Calculations on BaCa3SbTe2Cl [#71] with PET-MAD-S 1.6 (machine-learned potential) yield an isotropic shear modulus μ (Hill approximation) of 20.04 GPa, a polycrystalline Young's modulus (Hill) of 49.83 GPa, a max. Γ phonon freq. (computed cell) of 180.6 cm⁻¹, a Hill-averaged Poisson ratio of 0.243, a longitudinal sound velocity vl (polycrystalline) of 3.836 km s⁻¹ and a polycrystalline shear wave velocity of 2.234 km s⁻¹. With r2SCAN meta-GGA, we obtain for MgRh2NiC [P4/mmm] (remark: without LO-TO splitting) a highest phonon wavenumber at q = 0 (without LO–TO splitting) of 531 cm⁻¹. Calculations on In2Ga2AlAs5 [#119] with DFT (PBEsol) (remark: doubtful: the gap is so narrow that the bands may be inverted) yield a conduction-band effective mass of 0.02 m_e. With r2SCAN meta-GGA, we obtain for Al2SiTe [#122] a unit cell dimension a of 5.954 Å, a unit-cell parameter c of 11.91 Å, a density of 3.299 g/cm^3 and an avg. NN distance rNN of 2.509 Å. With r2SCAN meta-GGA, we obtain for Cd2ZnS2Te [#156] a unit cell dimension a of 4.182 Å, a unit-cell parameter c of 10.46 Å, a density of 5.051 g/cm^3 and an avg. NN distance rNN of 2.532 Å. Calculations on Rb2CrF5 [#123] with DFT-LDA yield a magnetic moment of 0.00 μ_B/atom. Measurements on unstrained SiO2 (P42/mnm) find an optical gap of 8.75 eV (single crystal, 290 K, optical absorption threshold). Calculations on stishovite (silica) (-2% uniaxial deformation along [100]) with SCAN yield a calculated VBM–CBM gap of 6.61 eV. With PET-OMAD-S (machine-learned potential), we obtain for CdSnSb2 [#122] a volume per atom of 34.2 Å³ per atom. With HSE06 hybrid DFT, we obtain for Ta2NbMoP4 [#156] a volume per atom of 15.2 Å³ per atom. Calculations on NaYSSe [#160] with PET-OMAD-S+D3(BJ) (machine-learned potential) (remark: without LO-TO splitting) yield a highest phonon wavenumber at q = 0 (without LO–TO splitting) of 270 cm⁻¹. Calculations on Zr2PdSb3 [P-4m2] (-1.5% biaxial strain in the (001) plane) with SCAN yield a volume per atom of 21.8 Å³ per atom. With DFT (PBEsol), we obtain for LaHf2Ni [#123] a density of states within about 0.2 eV of the Fermi energy of 1.074 states/eV per atom, an isotropic shear modulus μ (Hill approximation) of 38.13 GPa, a polycrystalline Young's modulus (Hill) of 99.35 GPa, a single-crystal elastic constant C11 of 148.1 GPa, a single-crystal elastic constant C12 of 66.52 GPa and a single-crystal elastic constant C13 of 57.90 GPa. Calculations on MgZrIrIn [#216] (+1.5% uniaxial deformation along [110]) with r2SCAN meta-GGA yield a wavenumber of the lowest-lying optical phonon at the Brillouin zone centre (negative if imaginary) of 122.3 cm⁻¹, an orientationally averaged electronic relative permittivity εr,∞ of 18.75 and a direction-averaged n(0) of 4.330. Calculations on Mg2NiAg [#225] with PET-OMAD-S (machine-learned potential) yield a B0 of 80 GPa. Calculations on BaGaAs [#156] with DFT (PBEsol) yield a B0 of 43 GPa. Calculations on ordered Mg0.25Zn0.75O [#121] (+1% uniaxial deformation along [100]) with PBEsol on HSE06 bands with spin–orbit coupling yield an electron mobility (directional average, 300 K) of 217.3 cm²/(V s), an electron mobility along the stress direction at 300 K of 219.6 cm²/(V s) and an average electron mobility perpendicular to the stress at 300 K of 216.2 cm²/(V s).